First-principles data

[GGA-PBEsol] In5Cl9 (R-3c), -1.2% biaxial strain in the (0001) plane: perpendicular strain ε⊥ along the (0001) normal = 0.735 %
[HSE06@PBE] Ga4Al2P5As (Cm), +2% biaxial strain in the (001) plane, other dimensions held: calculated E_gap = 2.0 eV
[r²SCAN] CoPtSi2 (Pmc21): density of states within about 0.2 eV of the Fermi energy = 0.194 states/eV per atom
[GGA-PBE] FePd3B2 (Fmm2), on the lattice of FeNi3B2: mean distance to the closest neighbouring atom = 2.124 Å, ⟨d⟩ from the Pd site to its 15 NNs = 2.478 Å
[GGA-PBEsol] FeAs (iron monoarsenide) (P63/mmc) (remark: not the ground state): mean atomic volume = 13 Å³ per atom [experiment: FeAs (Pnma): volume = 13.82 Å³/atom (diffraction)]
[GGA-PBEsol] Ga2AlC2 (I4/mmm): mean atomic volume = 12 Å³ per atom
[GFN1-xTB (tight binding)] AlB6As7 (Fmm2): mean atomic volume = 18 Å³ per atom
[HSE06@PBE] Al8P3As5 (Pm), -3.6% uniaxial strain along [001]: calculated E_gap = 1.7 eV
[PBE+D3(BJ)] GaB5N4P2 (Cm): calculated E_gap = 0.7 eV
[GGA-PBE] TiW2ZrSi4 (Pmm2), on the lattice of TiW2TaSi4: mean distance to the closest neighbouring atom = 2.556 Å, ⟨d⟩ from the Zr site to its 12 NNs = 2.857 Å
[GGA-PBEsol] matlockite-type BaFI, -2.25% uniaxial strain along [110] (remark: doubtful: it relaxed to a cell whose proportions differ from the given one's by over 8%): conduction-band effective mass = 0.46 m₀
[r²SCAN] Sr2HfTiO6 (I4/m) (remark: doubtful): hole effective mass (harmonic mean over directions) = 1.884 m₀
[PET-OMat-S (machine-learned potential)] AlSb (aluminium antimonide) (Cmcm), +3% uniaxial strain along [010]: strain energy Es = 3.593 meV atom⁻¹, uniaxial stress (+ tensile, − compressive) = 1.443 GPa
[GW (G₀W₀@PBE)] GeSi2O6 (C2): calculated E_gap = 7.8 eV
[PBE+U] SrTiO3 (strontium titanium trioxide) (Amm2) (remark: doubtful): mean atomic volume = 12 Å³ per atom [experiment: SrTiO3 (Pm-3m): volume = 11.91 Å³/atom (diffraction)]
[GGA-PBE] Ta3W2C5 (Immm), +0.5% biaxial strain in the (001) plane: mean atomic volume = 11 Å³ per atom